DFT results

At the r2SCAN meta-GGA level, SnTiN2 (R-3m) shows a DOS within ~0.2 eV of EF of 0.161 states/eV per atom and an average Fermi velocity of 2.868 10⁵ m/s.
At the DFT-LDA level, MnPtAgGe (F-43m) (using the MnCoAgGe cell parameters) shows a DOS within ~0.2 eV of EF of 0.437 states/eV per atom, an average Fermi velocity of 4.911 10⁵ m/s, a spin polarisation in the vicinity of the Fermi level of 5.45 % and a maximum atom-resolved spin moment of 3.355 μB.
At the DFT (PBEsol) level, CoCu (Pmm2) shows a DOS within ~0.2 eV of EF of 1.083 states/eV per atom, a spin polarisation in the vicinity of the Fermi level of -68.46 % and a maximum atom-resolved spin moment of 1.592 μB.
According to rev-vdW-DF2, WMoN2 (P3m1) (under +1.8% shear between [11-20] and [1-100]) has a DOS within ~0.2 eV of EF of 0.351 states/eV per atom.
At the revPBE level, fcc Au (+1.6% isotropic strain within the (001) plane) shows a DOS within ~0.2 eV of EF of 0.285 states/eV per atom, an average Fermi velocity of 13.63 10⁵ m/s, an E(ε) − E(0) of -0.239 meV/atom and a mean in-plane stress σ∥ (positive = tensile) of 0.349 GPa.
According to DFT (PBE), B2 NiAl (Pm-3m) has a DOS within ~0.2 eV of EF of 0.424 states/eV per atom, an average Fermi velocity of 7.273 10⁵ m/s, an isotropically averaged Drude plasma energy of 7.226 eV and a ρ0λ averaged over transport directions of 7.252 10⁻¹⁶ Ω m².
According to r2SCAN meta-GGA, SrAl2Ga2 (P-3m1) has a DOS within ~0.2 eV of EF of 0.501 states/eV per atom.
At the DFT (PBEsol) level, AuTe2I (Pmma) (remark: doubtful) shows a DOS within ~0.2 eV of EF of 0.117 states/eV per atom.
According to WC, hexagonal FeTe (P6_3/mmc) has a DOS within ~0.2 eV of EF of 0.981 states/eV per atom, an average Fermi velocity of 2.938 10⁵ m/s, a spin polarisation in the vicinity of the Fermi level of -29.74 % and a maximum atom-resolved spin moment of 1.698 μB. When FeTe (P4/nmm) is measured, the ordered moment is 2.3 μB (for Fe, approximate).
At the LDA (VWN)+SOC level, LaIrIn5 (P4/mmm) ((001) plane strained biaxially by +1.6%, remaining dimensions unchanged) shows a DOS within ~0.2 eV of EF of 0.352 states/eV per atom.
At the DFT (PBEsol) level, OsRuB4 (Pmm2) (-1% biaxial strain in the (001) plane) shows a DOS within ~0.2 eV of EF of 0.212 states/eV per atom, an E(ε) − E(0) of 3.939 meV/atom and a mean in-plane stress σ∥ (positive = tensile) of -7.147 GPa.
According to rev-vdW-DF2, Cu2SnSiO4 (Cm) has a DOS within ~0.2 eV of EF of 0.451 states/eV per atom.
At the DFT (PBE) level, PtGeSb2TeSe4 (Cm) shows a DOS within ~0.2 eV of EF of 0.446 states/eV per atom.
At the DFT (PBEsol) level, TiVGe2 (Pmmm) shows a DOS within ~0.2 eV of EF of 0.715 states/eV per atom.
At the LAK level, B2 BeNi (+1.6% isotropic strain within the (001) plane) shows a DOS within ~0.2 eV of EF of 0.434 states/eV per atom, an average Fermi velocity of 4.626 10⁵ m/s, an E(ε) − E(0) of 3.152 meV/atom and a mean in-plane stress σ∥ (positive = tensile) of 3.852 GPa.
At the DFT (PBEsol) level, CoCuAl (F-43m) shows a DOS within ~0.2 eV of EF of 0.857 states/eV per atom, an average Fermi velocity of 2.938 10⁵ m/s, a maximum atom-resolved spin moment of 0.000 μB and a spin polarisation in the vicinity of the Fermi level of -39.86 %.
According to DFT-LDA, CrHfF6 (Fm-3m) has a DOS within ~0.2 eV of EF of 0.540 states/eV per atom, a spin polarisation in the vicinity of the Fermi level of 100 % and a maximum atom-resolved spin moment of 3.675 μB.
At the DFT (PBE) level, Sn2Si3Ge5 (R3m) (-4.5% uniaxial strain parallel to [1-100]) shows a DOS within ~0.2 eV of EF of 0.091 states/eV per atom, an E(ε) − E(0) of 14.46 meV/atom and an applied uniaxial stress (σ > 0 for tension) of -3.949 GPa.
At the DFT (PBEsol) level, InBAsSb (Pmm2) (-0.5% biaxial strain in the (001) plane) shows a DOS within ~0.2 eV of EF of 0.433 states/eV per atom, an average Fermi velocity of 6.499 10⁵ m/s, an E(ε) − E(0) of 0.404 meV/atom and a mean in-plane stress σ∥ (positive = tensile) of -0.494 GPa.
At the DFT (PBEsol) level, ZrNbO4 (R-3m) shows a DOS within ~0.2 eV of EF of 0.911 states/eV per atom.
At the DFT (PBE) level, Fe2Co3Ni3 (R-3m) shows a DOS within ~0.2 eV of EF of 1.446 states/eV per atom, a spin polarisation in the vicinity of the Fermi level of -79.04 % and a maximum atom-resolved spin moment of 2.735 μB.
According to DFT (PBEsol), WVN2 (P4/mmm) (pressure: 2.5 GPa) has a DOS within ~0.2 eV of EF of 0.701 states/eV per atom.
At the r2SCAN meta-GGA level, Sb (Im-3m) shows a DOS within ~0.2 eV of EF of 0.589 states/eV per atom, an average Fermi velocity of 14.82 10⁵ m/s, a Hill-averaged shear modulus GH of 26.55 GPa, an isotropic Young's modulus in the Voigt–Reuss–Hill (VRH) scheme of 70.08 GPa, a polycrystalline Poisson's ratio ν (Hill average) of 0.320 and a polycrystalline longitudinal sound velocity of 3.646 km s⁻¹. When Sb (R-3m) is measured, the shear modulus is 19.8 GPa and the Poisson's ratio is 0.33 (293 K). When Sb (rhombohedral, R-3m) is measured, the Young's modulus is 78 GPa. When Sb (α-As type, R-3m) is measured, the longitudinal speed of sound is 3140 m/s.
At the LAK level, Ru3Ni (Pmmm) (+2% isotropic strain within the (001) plane) shows a DOS within ~0.2 eV of EF of 1.139 states/eV per atom and an average Fermi velocity of 3.997 10⁵ m/s.
At the PBE+D3(BJ) level, Sb2S2Te (I4/mmm) (at 2 GPa) (remark: doubtful) shows a DOS within ~0.2 eV of EF of 0.118 states/eV per atom.
According to DFT (PBEsol), FeNiB2 (Pmc2_1) (-1.6% uniaxial strain parallel to [010]) (remark: doubtful) has a DOS within ~0.2 eV of EF of 0.228 states/eV per atom.
At the DFT (PBE) level, PtFe (P-6m2) shows a DOS within ~0.2 eV of EF of 0.759 states/eV per atom, an average Fermi velocity of 4.085 10⁵ m/s, a spin polarisation in the vicinity of the Fermi level of -48.77 % and a maximum atom-resolved spin moment of 2.813 μB. As measured, PtFe (CuAuI type, P4/mmm) has an ordered moment of 2.8 μB (for Fe, 300 K, atomically ordered).
At the DFT (PBE) level, Ag3Zn3Ge2 (Pmm2) (+0.8% isotropic strain within the (001) plane) shows a DOS within ~0.2 eV of EF of 0.357 states/eV per atom, an E(ε) − E(0) of 0.545 meV/atom and a mean in-plane stress σ∥ (positive = tensile) of 0.552 GPa.
At the PBE+D3(BJ) level, HfSeTe (P3m1) (+3% uniaxial strain along [1-100]) shows a DOS within ~0.2 eV of EF of 0.181 states/eV per atom, an average Fermi velocity of 3.765 10⁵ m/s, an E(ε) − E(0) of 5.682 meV/atom and an applied uniaxial stress (σ > 0 for tension) of 2.380 GPa.
According to DFT (PBEsol), Ag5Ge2 (R-3m) (-0.5% isotropic strain within the (10-10) plane) has a DOS within ~0.2 eV of EF of 0.315 states/eV per atom, an E(ε) − E(0) of 0.192 meV/atom and a mean in-plane stress σ∥ (positive = tensile) of -0.308 GPa.
At the TPSS level, Sr2RuNbO6 (I4/m) shows a DOS within ~0.2 eV of EF of 0.319 states/eV per atom, a spin polarisation in the vicinity of the Fermi level of -93.71 % and a maximum atom-resolved spin moment of 0.771 μB.
At the DFT (PBEsol) level, L10 FePd (P4/mmm) (pressure: 2.5 GPa) shows a DOS within ~0.2 eV of EF of 0.617 states/eV per atom, an average Fermi velocity of 4.742 10⁵ m/s, a spin polarisation in the vicinity of the Fermi level of -57.22 % and a maximum atom-resolved spin moment of 2.852 μB. Measurements on FePd (P4/mmm) at ambient pressure find an ordered moment of 3.01 μB (for Fe, extrapolated from room temperature to 0 K, by neutron diffraction).